Calculated properties

According to HSE12s, VNbMo$_2$Se$_8$ [Pmm2] has a calculated energy band gap of 0.00 eV.
At the DFT-r2SCAN level, Bi$_2$SnZn [Pmmn] (uniaxial strain ∥ [001]: +1%) shows a unit cell dimension a of 3.391 angstrom, a b-axis length of 6.076 angstrom, a cell parameter along the c axis of 10.70 angstrom, a mass density of 9.070 g/cm^3, a mean nearest-neighbor separation of 3.012 angstrom and a shortest bond length from Zn to its first coordination sphere of 2.982 angstrom.
According to TPSS, InYb [Pm$\bar{3}$m] has an average electron speed at the Fermi level of 9.006 10⁵ m/s.
According to DFT-r2SCAN, V2CrMn3 [R-3m] has a minimum optical phonon frequency ω$_{min}$ at the Γ point (imaginary modes negative) of 166.2 cm-1.
At the MGGAC level, Cs2MgCdAg2S4 [C222] shows a strong-absorption onset (α = 10 μm⁻¹) of 3.885 eV, a power reflection coefficient at 589 nm of 13.39 %, a real part of the complex refractive index at 589 nm of 2.154, a k (589 nm) of 0.000, a real part of the complex refractive index at 193 nm of 1.882 and a k (193 nm) of 1.217.
At the SG4 level, URbO$_3$Cl [P2$_1$/m] (uniaxial strain ∥ [100]: +2%) shows an orientationally averaged electronic relative permittivity ε$_r$,∞ of 3.509 and a long-wavelength index of refraction (isotropic average) of 1.873.
According to PET-MAD-S 1.6 (machine-learned potential), Zn6SSeTe4 [Cm] (remark: without LO-TO splitting) has a maximum zone-center phonon frequency (no LO-TO splitting) of 318 cm-1.
According to r2SCAN+D3(BJ)-ATM, C9H5F3MoO3 [P1] (at 8 GPa) (remark: doubtful) has a hole effective mass (harmonic mean over directions) of 4.616 m₀.
According to AM05, MnLa2C2 [I4/mmm] has a net magnetic moment μ of 0.29 μB/atom.
At the r2SCAN+SOC level, Nb3Mo5 [Imm2] shows a near-Fermi-level density of states (DOS, window half-width ≈ 0.2 eV) of 0.489 states/eV per atom.
At the TASK level, NbPbCaNaO$_6$ [F$\bar{4}$3m] shows an electron band mass of 0.29 m₀.
At the DFT-PBEsol level, Ba$_4$SbTe$_2$I [Fmmm] (remark: doubtful: it relaxed to a cell whose proportions differ from the given one's by over 8%) shows a cell volume per atom of 42.3 Å3/atom.
According to DFT-PBEsol, Co$_4$TiZrSc$_2$ [P4/mmm] (+2.4% (100) biaxial strain) has a net magnetic moment μ of 0.25 μB/atom.
According to DD-RSH-CAM, β-PbO [Pbcm] (+3.6% biaxial strain in the (100) plane) has a calculated E$_g$ (direct) of 3.659 eV. Experimentally, unstrained PbO (P4/nmm) has a smallest direct gap of 2.84 eV (300 K, optical absorption).
According to MS1, SnAu$_2$Mn [Fm$\bar{3}$m] (uniaxial strain ∥ [111]: +1.5%) has a net magnetic moment μ of 1.08 μB/atom.
At the SevenNet-0 (machine-learned potential) level, PdIr [I4$_1$/amd] shows a compression modulus of 230 GPa.
According to DFT-PBEsol, Ni$_7$Co$_2$Fe$_3$ [C2] (-2% (001) biaxial strain) has a net magnetic moment μ of 1.26 μB/atom.
According to DFT-PBEsol, tin ditelluride (SnTe$_2$) [I4/mcm] (cell parameters taken from PbTe$_2$) has a single-crystal elastic constant C33 of 42.16 GPa, a single-crystal elastic constant C44 of 16.51 GPa and a Poisson's ratio (Hill) of 0.339.
According to DFT-HSE06, CdNiF$_6$ [R$\bar{3}$] (uniaxial strain ∥ [0001]: +1%) has a calculated E$_g$ (direct) of 3.851 eV and a hole effective mass (harmonic mean over directions) of 3.303 m₀.
At the DFT-r2SCAN level, Mg3STe2 [Imm2] shows a ΔH$_f$ of -1.23 eV per atom.
At the r2SCAN+D3(BJ) level, RuOCl$_2$ [Immm] (pressurized to 6 GPa) shows a maximum distance from O to its first-shell neighbors of 1.810 angstrom and a change in cell volume of -11.48 %.
According to PET-OMat-S (machine-learned potential), Pd$_4$Fe$_3$ [C2/m] has a ΔH$_f$ of -0.06 eV per atom.
At the r2SCAN+D3(BJ) level, indium(II) selenide (InSe) [C2/m] (uniaxial strain ∥ [100]: -2%) (remark: doubtful: it relaxed to a cell whose proportions differ from the given one's by over 8%) shows an E(ε) − E(0) of 2.430 meV per atom and a uniaxial stress σ (positive in tension) of -1.418 GPa.
At the DFT-PBEsol level, monoclinic KO$_3$Cl [P2$_1$/m] shows a unit cell dimension a of 4.626 angstrom, a b-axis length of 5.597 angstrom, a cell parameter along the c axis of 7.047 angstrom, a mass density of 2.359 g/cm^3, a mean nearest-neighbor separation of 1.757 angstrom and a lattice parameter β (conventional cell) of 109.0 °. In experiments on it, a = 4.657, b = 5.591, c = 7.099 Å (single crystal, single-crystal X-ray diffraction, on the paper's own axes) and the density is 2.338 g/cm³ (monoclinic, 293 K).
At the DFT-PBEsol level, Sc2In3AlN6 [P3m1] (+3.6% biaxial strain in the (0001) plane, other dimensions held) shows an E(ε) − E(0) of 41.55 meV per atom and a mean in-plane stress σ$_∥$ (positive = tensile) of 15.36 GPa.
At the DFT-PBEsol level, KTlZn2P2 [P-3m1] shows a single-crystal elastic constant C13 of 17.19 GPa, a single-crystal elastic constant C33 of 52.35 GPa, a single-crystal elastic constant C44 of 19.19 GPa, a Poisson's ratio (Hill) of 0.240, a longitudinal wave velocity of the polycrystalline aggregate of 3.979 km s⁻¹ and a polycrystalline shear wave velocity of 2.326 km s⁻¹.
According to HSE12s, GAG (Gd$_3$Al$_5$O$_{12}$) [Ia$\bar{3}$d] (cell parameters taken from Gd$_3$Ga$_5$O$_{12}$) has a calculated energy band gap of 6.01 eV. Experimentally, unstrained Gd3Al5O12 (garnet, Ia-3d) has an optical gap of 5.87 eV (UV/vis absorption).
At the DFT-HSE06 level, Al$_3$CuNiPdZr$_3$ [P$\bar{6}$] shows a calculated energy band gap of 0.00 eV.
According to vdW-DF3-opt1, CI2Se4 [Pna21] has an electron band mass of 0.45 m₀.
According to DFT-r2SCAN, Al$_4$CuNiCo$_2$ [Pmm2] (remark: without LO-TO splitting) has a maximum zone-center phonon frequency (no LO-TO splitting) of 377 cm-1.
At the HSEsol level, Ga$_4$Pt$_5$Mn [P4/mmm] shows a cell volume per atom of 14.6 Å3/atom.
According to DFT-HSE06, Cu$_4$ZrMg$_2$Ge [P4/mmm] (remark: without LO-TO splitting) has a maximum zone-center phonon frequency (no LO-TO splitting) of 303 cm-1.